Calculated properties

When Cd1 Cl6 Cs2 Ge1 (space group Fm-3m) is calculated with vdW-DF3-opt2, the volume is 28.9 Å³/atom. We ran r2SCAN on the magnesium boride MgB (space group R-3m) and found that its volume is 12.6 Å³/atom. When hafnium indium carbide MAX phase (space group P63/mmc) is calculated with SevenNet-0 (machine-learned potential), the volume is 17.9 Å³/atom. We ran r2SCAN+D3(BJ) on Al1 S1 Si1 (space group R-3m) (pressure: 2 GPa) and found that its volume is 20.4 Å³/atom. We ran HSE06 on ordered Sr2Zn0.5Mg0.5 (space group P4/mmm) and found that its volume is 41.1 Å³/atom. When YSc2AlN4 (space group Pmmm) is calculated with r2SCAN+SOC, the volume is 11.5 Å³/atom. We ran CHGNet 0.3.0 (machine-learned potential) on β′-molybdenum trioxide (ε_biax = +2% in the (001) plane) and found that its volume is 14.9 Å³/atom. Experimentally, unstrained MoO3 (P21/c) has a volume of 13.34 Å³/atom (diffraction). We ran r2SCAN on intermetallic Sc3ZrTi2Co6 (space group Cmmm) (remark: doubtful) and found that its volume is 15.0 Å³/atom. When the sodium gold sulfide NaAuS2 (space group C2/m) is calculated with PET-OMAD-S (machine-learned potential), the volume is 22.2 Å³/atom. We ran PBEsol on HfZr2Zn3 (space group P4/mmm) and found that its volume is 17.7 Å³/atom. We ran r2SCAN on chalcopyrite magnesium silicon arsenide (ε_biax = -0.8% in the (100) plane) and found that its volume is 23.2 Å³/atom. When L21 TaCo2Al (ε_biax = -1.5% in the (001) plane) is calculated with r2SCAN+rVV10, the volume is 12.7 Å³/atom. We ran HSE06 on Cd1 Ga1 S1 Sb1 (space group R3m) and found that its volume is 27.3 Å³/atom. We ran SevenNet-l3i5+D3(BJ) (machine-learned potential) on Hg2 Se4 Te1 Zn3 (space group R3m) (ε_biax = +1% in the (0001) plane) and found that its volume is 26.8 Å³/atom. We ran SevenNet-0 (machine-learned potential) on intermetallic ScZn3 (space group Fm-3m) and found that its volume is 16.3 Å³/atom. When the zirconium molybdenum selenide ZrMoSe4 (space group C2/m) is calculated with r2SCAN+rVV10, the volume is 23.6 Å³/atom. When As1 P1 Si1 Zn1 (space group I212121) is calculated with HSE06, the volume is 20.3 Å³/atom. We ran r2SCAN on intermetallic Mg5CdPt4Au2 (space group I4/mmm) and found that its volume is 16.4 Å³/atom. We ran vdW-DF-cx on As4Se3 (tetraarsenic triselenide) (space group R-3m) (pressure: 1.5 GPa) and found that its volume is 22.5 Å³/atom. We ran r2SCAN on alpha-ThSi2-type lanthanum digermanide (space group I41/amd) ([001] axis strained uniaxially by +1%) and found that its volume is 24.2 Å³/atom. We ran LDA on AgCuIn2Te4 (space group I-42m) (-2% biaxial strain in the (001) plane) and found that its volume is 30.1 Å³/atom. We ran PBEsol on MnAl (manganese aluminum) (space group Pm-3m) (ε_biax = -1% in the (111) plane) and found that its volume is 12.2 Å³/atom. We ran PBEsol on Sr4O2SBr2 (space group C2/m) (remark: doubtful: two programs disagree under PBEsol) and found that its volume is 26.0 Å³/atom. We ran PBEsol on intermetallic PbSn (space group R-3m) ([1-100] axis strained uniaxially by -2%) and found that its volume is 37.9 Å³/atom.